Task: estimate the r²SCAN result for WPb2O5 (space group C2/m).
Answer: ΔE_f -1.87 eV/atom

Q: What does r²SCAN give for SrGe2O (space group P6_3mc)?
A: The cell volume per atom is 21.2 Å³ per atom.

Q: What does linear response in PBEsol give for GaMoTi2 (space group Fm-3m)?
A: The λ_ep is 0.33.

Task: estimate the r²SCAN result for Y5S4 (space group R-3m).
Answer: net magnetic moment μ 0.00 Bohr magnetons per atom

Q: What does r²SCAN give for AlScH6 (space group R-3)?
A: The ΔE_f is -0.17 eV/atom.

Task: estimate the HSE result for InAlSiO4 (space group P63).
Answer: net magnetic moment μ 0.00 Bohr magnetons per atom

Task: estimate the r²SCAN+rVV10 result for cubic perovskite rubidium calcium fluoride.
Answer: cell volume per atom 17.3 Å³ per atom
In experiments on it, the volume is 17.56 Å³/atom (diffraction).

Q: What does linear response in r²SCAN give for RuRhAs2 (space group P21/m)?
A: The λ_ep is 0.51.

Task: estimate the a relaxation time of 10 fs in r²SCAN with spin-orbit coupling result for TiSe3 (titanium triselenide) (space group Pmmn) (temperature: 600, doping: 21).
Answer: peak thermoelectric power factor (PF) for electrons at 600 K with a constant relaxation time of 10 fs 81.2 μW/(cm K²) and power factor S²σ at optimal hole doping at 600 K for a relaxation time of 10 fs 13.2 μW/(cm K²)

Q: What does r²SCAN+rVV10 give for NaAl6Ge (space group Cmcm) (wavelength: 633, thickness: 10)?
A: The minimum plasma energy over polarizations is 1.13 eV, the power reflection coefficient at 633 nm is 71 %, the plasmonic figure of merit −ε′/ε″ at 633 nm is 0.46, the CIE 1976 lightness (L*) is 88, the redness (a*) is 0.00 and the b* color value (+ yellow, − blue) is -6.

Q: What does r²SCAN give for CaBa2F6 (space group Immm)?
A: The optical dielectric constant is 2.27, the frequency of the lowest-lying optical mode is 84 cm⁻¹ and the phonon ω_max is 395 cm⁻¹.

Task: estimate the r²SCAN+rVV10 result for Mg3SbBr3 (space group Pm-3m).
Answer: electron Fröhlich coupling constant α 2.08, binding energy of the large electron polaron 54.8 meV, Fröhlich α_h 3.14, large hole polaron binding energy 83.8 meV, average LO phonon energy 26 meV and total (electronic + ionic) dielectric constant used for polaron modeling 41.9

Q: What does phonons alone in PBEsol, at 300 K give for PdNiSi (space group P-62m)?
A: The 300 K mean free path of conduction electrons is 11.7 nm.

Q: What does r²SCAN give for cubic K2LiAlF6 (space group Fm-3m) (remark: without LO-TO splitting)?
A: The top zone-centre optical mode is 572 cm⁻¹.

Q: What does r²SCAN give for Rh4OsEu2B4 (space group Fmmm)?
A: The density ρ is 10.28 g/cm³, the energy above the convex hull of competing phases is 16 meV per atom, the atomization energy per atom is 6.00 eV/atom and the electronic DOS g(E_F) is 0.59 per eV per atom.

Task: estimate the r²SCAN result for Pb2TiZr3N2 (space group P3m1).
Answer: ΔE_f -1.08 eV/atom

Q: What does HSE give for Cd2SnO4 (cadmium stannate) (space group Pbam)?
A: The calculated direct gap E_g^dir is 2.14 eV.

Q: What does r²SCAN give for IrCa4Li3N4 (space group Pmmm)?
A: The ΔE_f is -0.76 eV/atom.

Q: What does HSE give for Na2Ba(O2)2 (space group C2/m)?
A: The calculated direct gap E_g^dir is 4.72 eV.

Q: What does r²SCAN give for K2NbSbO6 (space group I4/mmm)?
A: The ΔE_f is -2.27 eV/atom.

Task: estimate the r²SCAN result for Pt3Lu4Si (space group Pmn2_1).
Answer: ΔE_f -1.23 eV/atom

Q: What does Boltzmann equation in PET-MAD, on a structure that the potential relaxed and DFT didn't give for Cs2MgF4 (space group I4/mmm) (temperature: 300)?
A: The relative coherence contribution to the lattice thermal conductivity at 300 K (BTE, machine-learned potential) is 9 %, the fractional four-phonon scattering rate Γ_4/Γ_tot of heat-carrying phonons at 300 K from the Boltzmann transport equation (BTE) using an ML interatomic potential is 10 % and the phonon mean free path at 50% cumulative lattice thermal conductivity at 300 K (BTE, machine-learning potential) is 12.4 nm.

Task: estimate the GGA-PBEsol result for double perovskite BiNaCs2Br6.
Answer: calculated energy band gap 2.99 eV

Q: What does r²SCAN+rVV10 give for IrPd2Te4 (space group P2/m)?
A: The solar absorptance of a flat surface is 41 %, the ω_p,mid/ω_p,max (principal values) is 0.86 and the mean absorption cross section per unit volume of a small sphere in water at wavelengths from 400 to 700 nm is 20.2 μm² per μm³.

Q: What does r²SCAN give for Ta3Li4Na5S12 (space group P2/c)?
A: The ΔE_f is -1.36 eV/atom.

Task: estimate the r²SCAN result for ZnHg3Se2Cl4 (space group Cmc2_1).
Answer: cell volume per atom 28.1 Å³ per atom

Q: What does r²SCAN give for Tc3B4C (space group P-6m2)?
A: The ΔE_f is -0.30 eV/atom.

Task: estimate the PBEsol, Reuss's bound at 300 K result for Tl5TmLi2 (space group P4/mmm).
Answer: Reuss-averaged bulk modulus at 300 K (PBEsol) 36 GPa

Q: What does a calculation of effective masses (r²SCAN on HSE06+D3's structure, without spin-orbit coupling) give for InTeCl (indium telluride chloride) (space group Pnnm)?
A: The effective hole mass m_h* along the direction of smallest mass is 0.67 m_e, the m_h* along the heaviest direction is 1.30 m_e, the splitting between the top two valence bands at the VBM is 0.03 eV, the minimum energy separation to the next conduction band for states near the CBM is 0.34 eV and the minimum VB1–VB2 splitting over states near the VBM is 0.00 eV.

Q: What does phonons alone in r²SCAN, at 300 K give for TiTaS2 (space group P-6m2)?
A: The electron MFP at 300 K from r²SCAN is 6.4 nm.

Task: estimate the phonons at Γ and the response to a field (r²SCAN) result for LiKS (space group P4/nmm).
Answer: static dielectric constant used in AMSET 7.7 and effective energy of the polar optical phonons 36 meV

Task: estimate the r²SCAN result for In2Pd4S (space group P4/mmm).
Answer: net magnetic moment μ 0.00 Bohr magnetons per atom